DFT results

According to PBEsol+U, CrNbO4 in P-421m (remark: without LO-TO splitting) has a highest Γ-point phonon frequency of 817 cm-1.

At the r2SCAN+rVV10 level, Br1 O1 Sc1 in Pnma shows a ρ_calc of 3.88 g/cm^3, a decomposition energy (negative if stable) of 28 meV/atom and an E_coh of 5.90 eV per atom.

According to r2SCAN, MgHfS3 in R-3 has an E_f of -1.72 eV per atom.

According to r2SCAN, Lu1 O3 Sc1 in P63cm has a ρ_calc of 6.89 g/cm^3, a decomposition energy (negative if stable) of 45 meV/atom and an E_coh of 7.19 eV per atom.

At the r2SCAN level, rutile CrO2 in P42/mnm shows a B0 of 255 GPa. Experimentally, CrO2 (P42/mnm) has a bulk modulus of 235 GPa (powder, high-pressure X-ray diffraction).

At the r2SCAN level, Al6 Be5 O14 in P1 shows an E_f of -3.02 eV per atom.

According to r2SCAN, Ga1 Y4 Zn3 in R-3m has an average volume per atom of 22.7 Å^3/atom.

According to r2SCANh, rhombohedral LaGaO3 has an E_f of -3.00 eV per atom.

According to r2SCAN, ordered Nb3Sn0.25Ge0.75 in R-3c has an elastic shear modulus of 50 GPa and a Young's modulus (Y) of 138 GPa.

At the r2SCAN level, Fe2Zn in Cmcm shows an average volume per atom of 12.3 Å^3/atom.

At the r2SCAN+rVV10 level, Be2 Br1 Cl2 Cs1 I3 Li1 in P1 shows an average volume per atom of 30.6 Å^3/atom.

According to r2SCAN, Nb2 Zn1 Zr2 in R-3m has a magnetization M of 0.00 μB/atom.

At the TASK level, Ba1 O6 Rb1 Ta1 Ti1 in P3m1 shows a theoretical Eg,dir^TASK − Eg,fund^TASK of 0.00 eV.

According to r2SCAN, famatinite-type In0.25Ga0.75N has a ρ_calc of 6.40 g/cm^3, a decomposition energy (negative if stable) of 38 meV/atom and an E_coh of 4.24 eV per atom.

According to Boltzmann equation in the hybrid HSE06, ErHSe in P-6m2 has a κC/(κP + κC) at room temperature (phonon BTE, HSE06) of 0.09 %, a κL,max/κL,min at room temperature (HSE06, BTE) of 1.21, a lattice thermal conductivity along the least conductive direction at room temperature (BTE, HSE06) of 18.01 W m⁻¹ K⁻¹, a mean ratio of phonon linewidth to phonon frequency at room temperature from the Boltzmann equation with HSE06 force constants of 0.32 %, an average κL at room temperature (HSE06, BTE) of 20.48 W m⁻¹ K⁻¹ and an average lattice thermal conductivity at room temperature for a grain size of 20 nm (HSE06) of 5.4 W m⁻¹ K⁻¹.

At the r2SCAN level, Be1 S3(110) in I-43m shows an E_surf of 0.36 J m⁻².